Mo2Pt3 (P-3m1); SCAN (remark: doubtful: it includes the strain energy of another functional's geometry); formation energy per atom: 0.08 eV/atom
Cd$_{3}$S$_{2}$Te (P3m1, #156); DFT (PBE) (remark: without LO-TO splitting); top zone-centre optical mode: 273 cm⁻¹
WTaGe2Si2 (P4mm); SCAN; cell volume per atom: 14.6 Å^3/atom
rhombohedral NiF$_{3}$ (R-3c, #167); DFT (PBE); density: 4.252 g/cm3; nearest-neighbor distance averaged over all atoms: 1.888 angstrom; a: 4.900 angstrom; c-axis length: 13.04 angstrom; ⟨d⟩ from the Ni site to its 6 NNs: 1.888 angstrom
niobium oxide (NbO$_{2}$) (I4$_{1}$/amd, #141), pressurized to 9 GPa; DFT (PBE); a: 3.996 angstrom; c-axis length: 8.619 angstrom; density: 6.028 g/cm3; nearest-neighbor distance averaged over all atoms: 1.998 angstrom; shortest Nb–neighbor distance in the first coordination shell: 1.998 angstrom; maximum distance from Nb to its first-shell neighbors: 2.140 angstrom; vs experiment: NbO2 (I41/a) at ambient pressure: density 5.9 g/cm³ (X-ray)
B1 AlN; CHGNet 0.3.0 (machine-learned potential); cell volume per atom: 8.4 Å^3/atom; vs experiment: AlN (P63mc): volume 10.43 Å³/atom (diffraction)
Hf2Zr2C3As (R-3m); PET-MAD-S 1.6 (machine-learned potential); formation energy per atom: -1.13 eV/atom
WC-type MoN (P-6m2, #187); r²SCAN+rVV10; DOS within ~0.2 eV of E$_{F}$: 0.523 states/eV per atom; mean magnitude of the group velocity on the Fermi surface: 6.564 10⁵ m/s
Cd$_{2}$SnSiN$_{4}$ (Pc, #7), applied [010]–[001] shear of +4.5%; r²SCAN+rVV10; directionally averaged hole effective mass (harmonic mean): 0.497 m₀
tantalum niobium oxide (TaNbO$_{5}$) (P2/m, #10); DFT (r2SCAN); formation energy per atom: -2.93 eV/atom
rubidium scandium chloride (Rb$_{3}$ScCl$_{6}$) (Fm-3m, #225); DFT (r2SCAN); cell volume per atom: 33.9 Å^3/atom; vs experiment: volume 30.52 Å³/atom (293 K, diffraction)
intermetallic NaTl$_{3}$ (Pm-3m, #221); MACE-MPA-0 (machine-learned potential); cell volume per atom: 29.5 Å^3/atom
KNb4O5F (P4/mmm); DFT (LDA); DOS within ~0.4 eV of E$_{F}$: 0.242 states/eV per atom
tin bismuth tantalum oxide (Sn$_{2}$BiTaO$_{6}$) (Fm-3m, #225); DFT (LDA); directionally averaged hole effective mass (harmonic mean): 0.337 m₀
niobium titanium nitride (NbTiN) (Pmn2$_{1}$, #31); PET-OMAD-S (machine-learned potential); cell volume per atom: 12.6 Å^3/atom
lead hafnium zirconium selenide (Pb$_{3}$HfZr$_{2}$Se$_{9}$) (P3m1, #156); DFT (r2SCAN); formation energy per atom: -1.04 eV/atom